DFT results

When Cu3TeS3Cl (R3m, no. 160) (under biaxial strain of +0.8% in the (0001) plane) is calculated with HSE06, the calculated band gap is 1.63 eV. We ran GGA-PBEsol on delta′-Ti2N (I41/amd) (-1% biaxial strain in the (100) plane) and found that its DOS near E_F (about ±0.2 eV) is 0.426 states/eV per atom, its E_strain is 3.308 meV/atom and its average in-plane stress (tensile positive) is -4.098 GPa. When EuSnO2S (P4/mmm) is calculated with GGA-PBEsol (remark: doubtful), the DOS near E_F (about ±0.2 eV) is 0.574 states/eV per atom and the degree of spin polarisation around E_F is 93.04 %. When ordered Sn0.5Si0.5O2 (F-43m, no. 216) is calculated with GGA-PBEsol (remark: without LO-TO splitting), the ω_max(Γ) is 1080 1/cm. When HFeSe2 (Pnnm, no. 58) (under biaxial strain of +2% in the (001) plane) is calculated with PW91, the DOS near E_F (about ±0.2 eV) is 0.533 states/eV per atom. We ran GGA-PBEsol on WRu2N3 (P-6m2, no. 187) and found that its ρ is 11.72 g/cm³, its mean NN distance is 2.084 angstrom, its a is 2.883 angstrom, its c-axis lattice parameter is 8.424 angstrom and its ⟨d⟩ from the Ru site to its 6 NNs is 2.234 angstrom. When Ge-IV is calculated with GGA-PBEsol, the volume per atom is 20.9 A^3/atom. Experimentally, Ge (Fd-3m) has a volume of 22.64 Å³/atom (298 K, diffraction). When Li2CuS2 (P-4m2) (P-4m2 order with 33% unlike pairs) is calculated with PET-OMAD-S (machine-learned potential), the volume per atom is 15.7 A^3/atom. When Au3Se2 (P4mm) is calculated with PET-OMat-S (machine-learned potential), the minimum optical phonon frequency ω_min at the Γ point (imaginary modes negative) is -45.42 1/cm. We ran PET-MAD-S 1.6 (machine-learned potential) on ordered Ta0.4Nb0.6N (Cm, no. 8) (+2% biaxial strain parallel to (001), zero out-of-plane strain) and found that its E_strain is 18.09 meV/atom and its average in-plane stress (tensile positive) is 12.97 GPa. We ran GGA-PBEsol on Ca3O2Se (P-3m1, no. 164) (remark: without LO-TO splitting) and found that its ω_max(Γ) is 440 1/cm. We ran SevenNet-0 (machine-learned potential) on ZnAl2O4 (Fd-3m, no. 227) (lattice parameters set to ZnGa2O4 values) and found that its polycrystalline longitudinal elastic wave velocity v_l is 7.570 km/s, its v_t (polycrystal) is 4.339 km/s and its Debye temperature from elastic constants is 649.0 K. When LiCaGa (P-6m2, no. 187) is calculated with GGA-PBEsol, the DOS near E_F (about ±0.2 eV) is 0.841 states/eV per atom. We ran GGA-PBEsol on ordered AlP0.5As0.5 (Ima2, no. 46) and found that its reciprocal of the direction-averaged inverse hole effective mass is 0.289 m_e and its ΔE vs. P-4m2 order is 0.758 meV/atom. We ran GGA-PBEsol on ordered AlAs0.5Sb0.5 (P3m1, no. 156) (-3% biaxial strain parallel to (0001), zero out-of-plane strain) and found that its E_strain is 23.40 meV/atom and its average in-plane stress (tensile positive) is -5.060 GPa. We ran PET-OMat-S (machine-learned potential) on Cr4TiVC4 (C2/m) and found that its isotropic shear modulus μ (Hill approximation) is 50.67 GPa and its E_Hill is 140.3 GPa. When ZrMoSiN (R3m, no. 160) is calculated with CHGNet 0.3.0 (machine-learned potential), the volume per atom is 14.0 A^3/atom. When a sheet of InS (+2.4% uniaxial strain along a shortest lattice vector, other dimensions held) is calculated with r²SCAN, the calculated minimum direct band gap is 2.233 eV. When Li2NiZrO4 (C2/m, no. 12) (uniaxially strained by -2.4% along [010]) is calculated with r²SCAN, the magnetization M is 0.25 μB per atom. We ran PET-OMat-S (machine-learned potential) on Mg3SnS2Te2 (P4/mmm, no. 123) and found that its K_0 is 47 GPa. We ran HSE06@PBE on zinc-blende ZnS (F-43m) and found that its calculated minimum direct band gap is 3.306 eV. Experiment gives it a band gap of 3.7 eV (zinc blende). When PbSiH8 (Amm2) is calculated with GGA-PBEsol, the DOS near E_F (about ±0.2 eV) is 0.145 states/eV per atom. We ran optB86b-vdW on ordered CoGe0.5Si0.5 (P2_1/m, no. 11) and found that its DOS near E_F (about ±0.2 eV) is 0.604 states/eV per atom, its degree of spin polarisation around E_F is -10.96 % and its maximum spin magnetic moment on a single atom is 0.296 μB. When VNbO4 (I-4m2, no. 119) is calculated with GGA-PBEsol, the volume per atom is 11.9 A^3/atom.